[DFT (PBE)] CuAu-ordered Ga2PAs in P-4m2: elastic constant C33 = 112.1 GPa, elastic constant C44 = 57.36 GPa, Poisson's ratio (Hill average) = 0.226, Vickers hardness (empirical estimate) = 6.936 GPa, longitudinal speed of sound in a polycrystal = 5.323 km/s, transverse speed of sound in a polycrystal = 3.167 km/s
[r2SCAN meta-GGA] wurtzite cadmium selenide: elastic constant C33 = 81.47 GPa, elastic constant C44 = 12.86 GPa, Poisson's ratio (Hill average) = 0.368, longitudinal speed of sound in a polycrystal = 3.597 km/s, transverse speed of sound in a polycrystal = 1.644 km/s, elastic Debye temperature = 179.8 K; vs experimental value: C33 = 84.51 GPa (single crystal, 300 K), C44 = 13.4 GPa, Poisson's ratio = 0.37, longitudinal speed of sound = 3.63 km/s, transverse speed of sound = 1540 m/s (hexagonal, class 6mm, piezoelectrically stiffened shear mode v4D), Debye temperature = 181 K
[DFT (PBEsol)] cadmium thiogallate (CdGa2S4): elastic constant C33 = 58.15 GPa, elastic constant C44 = 33.83 GPa, Poisson's ratio (Hill average) = 0.265, longitudinal speed of sound in a polycrystal = 4.178 km/s, transverse speed of sound in a polycrystal = 2.361 km/s, elastic Debye temperature = 278.3 K; vs experimental value: CdGa2S4 (phase not stated): Debye temperature = 373 K (80 K, calorimetric, effective value from heat capacity at the stated temperature)
[r2SCAN+D3(BJ)] Zn3S2Te in I-4m2: elastic constant C33 = 90.82 GPa, elastic constant C44 = 41.36 GPa, Poisson's ratio (Hill average) = 0.304, longitudinal speed of sound in a polycrystal = 4.760 km/s, transverse speed of sound in a polycrystal = 2.524 km/s, elastic Debye temperature = 299.8 K
[optB88-vdW] rhenium technetium oxide ReTcO6 in P4/mmm: elastic constant C33 = 603.2 GPa, elastic constant C44 = 65.12 GPa
[DFT (PBEsol)] barium orthotitanate (Ba2TiO4) in I4/mmm: elastic constant C33 = 184.8 GPa, elastic constant C44 = 43.51 GPa
[rVV10] niobium tungsten selenide NbWSe4 in P-6m2: elastic constant C33 = 58.45 GPa, elastic constant C44 = 10.47 GPa
[DFT-LDA] ilmenite-type magnesium metagermanate in R-3: elastic constant C33 = 309.1 GPa, elastic constant C44 = 93.37 GPa, Poisson's ratio (Hill average) = 0.264, longitudinal speed of sound in a polycrystal = 8.100 km/s, transverse speed of sound in a polycrystal = 4.584 km/s, elastic Debye temperature = 717.3 K; vs experimental value: longitudinal speed of sound = 7.97 km/s (ilmenite structure, polycrystal), transverse speed of sound = 4.21 km/s (ilmenite structure, polycrystal)
[LAK] ordered Sn0.25Si0.75 in P-4m2: elastic constant C33 = 137.9 GPa, elastic constant C44 = 66.91 GPa
[DFT-LDA] HfSSe in P3m1: elastic constant C33 = 51.04 GPa, elastic constant C44 = 13.77 GPa
[DFT-LDA] lithium metaarsenate (LiAsO3) in R-3c: elastic constant C33 = 97.35 GPa, elastic constant C44 = 27.00 GPa, Poisson's ratio (Hill average) = 0.263, longitudinal speed of sound in a polycrystal = 4.941 km/s, transverse speed of sound in a polycrystal = 2.804 km/s, elastic Debye temperature = 428.4 K
[DFT (PBE)] ordered Sn0.5Ge0.5O2 in I-4m2: elastic constant C33 = 221.2 GPa, elastic constant C44 = 58.15 GPa, Poisson's ratio (Hill average) = 0.321, longitudinal speed of sound in a polycrystal = 6.475 km/s, transverse speed of sound in a polycrystal = 3.325 km/s, elastic Debye temperature = 477.8 K
[DFT-LDA] ordered NaTa0.5Nb0.5O3 in R3: elastic constant C33 = 236.8 GPa, elastic constant C44 = 65.12 GPa, Poisson's ratio (Hill average) = 0.280, longitudinal speed of sound in a polycrystal = 6.419 km/s, transverse speed of sound in a polycrystal = 3.549 km/s, elastic Debye temperature = 521.1 K
[PBE+D3(BJ)] ZrSSe in P3m1: elastic constant C33 = 47.31 GPa, elastic constant C44 = 13.30 GPa
[rev-vdW-DF2] SrBrI in P3m1: elastic constant C33 = 14.89 GPa, elastic constant C44 = 5.26 GPa
[r2SCAN meta-GGA] cadmium zinc oxide CdZn2O3 in P6_3mc: elastic constant C33 = 217.6 GPa, elastic constant C44 = 20.71 GPa, Poisson's ratio (Hill average) = 0.396, longitudinal speed of sound in a polycrystal = 5.230 km/s, transverse speed of sound in a polycrystal = 2.173 km/s, elastic Debye temperature = 309.9 K
[DFT (PBEsol)] Sc2O2Se in I4/mmm: elastic constant C33 = 183.6 GPa, elastic constant C44 = 9.06 GPa
[DFT (PBEsol)] ordered Mg0.5Cd0.5Se0.5Te0.5 in P3m1: elastic constant C33 = 71.23 GPa, elastic constant C44 = 10.86 GPa, Poisson's ratio (Hill average) = 0.365, longitudinal speed of sound in a polycrystal = 3.603 km/s, transverse speed of sound in a polycrystal = 1.659 km/s, elastic Debye temperature = 178.1 K
[PBE+D3(BJ)] rhombohedral tungsten disulfide: elastic constant C33 = 60.35 GPa, elastic constant C44 = 22.49 GPa, Poisson's ratio (Hill average) = 0.203
[PW91] yttrium indium nitride Y2InN3 in P-3m1: elastic constant C33 = 288.6 GPa, elastic constant C44 = 70.34 GPa, Poisson's ratio (Hill average) = 0.265, longitudinal speed of sound in a polycrystal = 6.417 km/s, transverse speed of sound in a polycrystal = 3.628 km/s, elastic Debye temperature = 495.4 K
[DFT (PBE)] ordered Ge0.25Si0.75 in R3m: elastic constant C33 = 177.1 GPa, elastic constant C44 = 54.02 GPa
[DFT (PBEsol)] yttrium indium nitride Y3InN4 in R-3m: elastic constant C33 = 318.2 GPa, elastic constant C44 = 89.28 GPa, Poisson's ratio (Hill average) = 0.253, longitudinal speed of sound in a polycrystal = 6.845 km/s, transverse speed of sound in a polycrystal = 3.938 km/s, elastic Debye temperature = 542.5 K
[DFT-LDA] GaAlAsSb in P3m1: elastic constant C33 = 135.4 GPa, elastic constant C44 = 27.93 GPa
[optB88-vdW] ordered In0.5Ga0.5Se in P-6m2: elastic constant C33 = 46.19 GPa, elastic constant C44 = 9.14 GPa, Poisson's ratio (Hill average) = 0.264